DFT results

Q: What does HSE give for Bi4Au3La3 (I-43d, #220)?
A: The calculated VBM–CBM gap is 0.74 eV.

Task: estimate the HSE result for WMgN2 (P6_3/mmc, #194).
Answer: calculated VBM–CBM gap 1.58 eV

Q: What does TM give for Zr6Hf2ON (Fm-3m, #225) (uniaxial strain ∥ [110]: +1%)?
A: The calculated VBM–CBM gap is 0.00 eV.

Task: estimate the HISS+SOC result for ordered LaCuAl0.5Ga2.5 (Amm2, #38) (uniaxial strain ∥ [001]: -1.2%).
Answer: calculated VBM–CBM gap 0.00 eV

Task: estimate the HSE result for PtYb (Pm-3m, #221) (+2.4% equibiaxial strain in (111), other strain components zero).
Answer: calculated VBM–CBM gap 0.00 eV

Q: What does AM05 give for Al9Ag2Cu4 (C2/m, #12) (uniaxial strain ∥ [010]: +1.5%)?
A: The calculated VBM–CBM gap is 0.00 eV.

Q: What does HSE give for ZrB12 (Fm-3m) (+2.4% biaxial strain in the (111) plane)?
A: The calculated VBM–CBM gap is 0.00 eV.
Measurements on unstrained ZrB12 (Fm-3m) find a band gap of 0 eV (a metal, no gap).

Q: What does HSE give for Pd4MnSc5 (P4/mmm, #123) (antiferromagnetic order between adjacent (100) planes)?
A: The calculated VBM–CBM gap is 0.00 eV.

Q: What does GGA-PBEsol give for ZnRu4Ni2Hf (Amm2, #38) (-2.25% equibiaxial strain in (001), other strain components zero)?
A: The calculated VBM–CBM gap is 0.00 eV.

Task: estimate the SG4 result for PdNi3Au3In5 (P3m1).
Answer: calculated VBM–CBM gap 0.00 eV

Task: estimate the LDA result for Co5Zr4Mg (P4/mmm, #123) (lattice fixed to that of MgTi4Co5).
Answer: calculated VBM–CBM gap 0.00 eV

Task: estimate the HSEsol result for TaNbPt (Fmmm) (on the lattice of TaNbNi).
Answer: calculated VBM–CBM gap 0.00 eV

Task: estimate the MGGAC result for LuLi3As2 (P-3m1, #164).
Answer: calculated VBM–CBM gap 0.81 eV

Q: What does MS0 give for Bi4Hf5 (I4/m, #87) (-0.8% (001) biaxial strain)?
A: The calculated VBM–CBM gap is 0.00 eV.

Q: What does r²SCAN+D3(BJ) give for La4HF3Cl8 (Imm2, #44)?
A: The calculated VBM–CBM gap is 4.34 eV.

Q: What does r²SCAN-L give for Al2NiFe (P4/mmm, #123)?
A: The calculated VBM–CBM gap is 0.00 eV.